{"formula": "MnGe3Se3Te", "sg": "P4/mmm, #123", "xc": "PBE", "remark": "not the ground state", "net magnetic moment μ [μB per atom]": 0.62}
{"formula": "MnAsTe3", "sg": "C2/m", "xc": "rev-vdW-DF2", "net magnetic moment μ [μB per atom]": 0.00}
{"formula": "CoAg2Ni", "sg": "Pmm2", "case": "at 12 GPa", "xc": "PBEsol", "net magnetic moment μ [μB per atom]": 0.51}
{"formula": "B27 FeB", "xc": "vdW-DF-cx", "net magnetic moment μ [μB per atom]": 0.57, "measured": "saturation moment per atom 0.56 μB (FeB type, bulk magnetic measurements)"}
{"formula": "VSnSe4", "sg": "P2/m, #10", "case": "-3% uniaxial strain along [010]", "xc": "LDA", "net magnetic moment μ [μB per atom]": 0.00}
{"formula": "shandite-type Co3Sn2S2", "case": "spins ferromagnetic", "xc": "rSCAN", "net magnetic moment μ [μB per atom]": 0.41, "measured": "Co3Sn2S2 (shandite, R-3m): saturation moment per atom 0.13 μB"}
{"formula": "NaLaRu2O6", "sg": "Fm-3m, #225", "xc": "PBE", "net magnetic moment μ [μB per atom]": 0.33}
{"formula": "CaMnAsBi", "sg": "I4/mmm, #139", "case": "+4.5% biaxial strain in the (001) plane", "xc": "r2SCAN", "net magnetic moment μ [μB per atom]": 0.00}
{"formula": "CrTiNbN3", "sg": "P3m1, #156", "case": "-3% biaxial strain in the (0001) plane", "xc": "WC", "net magnetic moment μ [μB per atom]": 0.36}
{"formula": "FeNi21InSi6", "sg": "F-43m", "xc": "PBE", "net magnetic moment μ [μB per atom]": 0.14}
{"formula": "Fe5Co3B4", "sg": "Cm", "case": "-2.4% biaxial strain in the (010) plane", "xc": "LDA", "remark": "doubtful", "net magnetic moment μ [μB per atom]": 0.75}
{"formula": "CuHgMnF6", "sg": "P-31c, #163", "xc": "r2SCAN", "net magnetic moment μ [μB per atom]": 0.44}
{"formula": "Cu2F3", "sg": "R-3c, #167", "xc": "revPBE", "net magnetic moment μ [μB per atom]": 0.20}
{"formula": "Mn6InSn", "sg": "P-6m2", "xc": "PBE", "remark": "not the ground state", "net magnetic moment μ [μB per atom]": 1.35}
{"formula": "FePt", "sg": "Imm2, #44", "xc": "PBEsol", "net magnetic moment μ [μB per atom]": 1.58, "measured": "FePt (P4/mmm): saturation moment per atom 1.7 μB (magnetization)"}
{"formula": "Co3Pt2Ni3", "sg": "Pm, #6", "xc": "PBEsol", "net magnetic moment μ [μB per atom]": 0.95}
{"formula": "Rb3Co2F7", "sg": "Fmm2, #42", "xc": "PBE+U", "net magnetic moment μ [μB per atom]": 0.50}
{"formula": "MgNiCr3O8", "sg": "P21, #4", "xc": "PBE+U", "net magnetic moment μ [μB per atom]": 0.31}
{"formula": "Mg3MnO4", "sg": "C2/m, #12", "case": "-1.5% uniaxial strain along [001]", "xc": "PBEsol", "net magnetic moment μ [μB per atom]": 0.00}
{"formula": "LaCoO3", "sg": "Imma", "case": "-4.5% biaxial strain in the (010) plane", "xc": "WC", "net magnetic moment μ [μB per atom]": 0.18, "measured": "LaCoO3 (phase not stated): saturation moment per atom 0.12 μB (10 K, tensile-strained epitaxial film on LSAT(110), magnetization curve)"}
{"formula": "MoVSe4", "sg": "P-6m2", "xc": "vdW-DF-cx", "net magnetic moment μ [μB per atom]": 0.15}
{"formula": "PtCo3Si4", "sg": "Amm2, #38", "xc": "PBEsol", "net magnetic moment μ [μB per atom]": 0.17}
{"formula": "SrCa2Fe6As6", "sg": "C2/m, #12", "xc": "PBE", "net magnetic moment μ [μB per atom]": 0.00}
{"formula": "zincochromite (ZnCr2O4)", "xc": "PBEsol", "remark": "not the ground state", "net magnetic moment μ [μB per atom]": 0.86}